Calculated properties

According to GGA-PBE, a 2D form of HfSSe (+3.2% uniaxial strain along a shortest lattice vector) has a lowest optical phonon at the zone centre (negative if imaginary) of 97.81 cm⁻¹. In experiments on unstrained RuSi (P213), the band gap is 0.31 eV (activated resistivity). At the HSE06 hybrid DFT level, B20 ruthenium monosilicide (+2% biaxial strain in the (001) plane) (remark: doubtful: the step to a band edge, which was taken from another method's bands, may not hold here) shows a theoretical band gap of 0.5 eV. At the RPBE level, SrMgBr4 [#123] shows a hole mass (harmonic mean over directions) of 0.904 m_e. According to MACE-MPA-0 (machine-learned potential), LiIn3 [#221] has a shear modulus (Hill average) of 11.70 GPa, a Young's modulus (Hill average) of 31.64 GPa, an elastic constant C11 of 50.47 GPa, an elastic constant C12 of 28.50 GPa, an elastic constant C44 of 12.19 GPa and a Poisson's ratio (Hill average) of 0.353.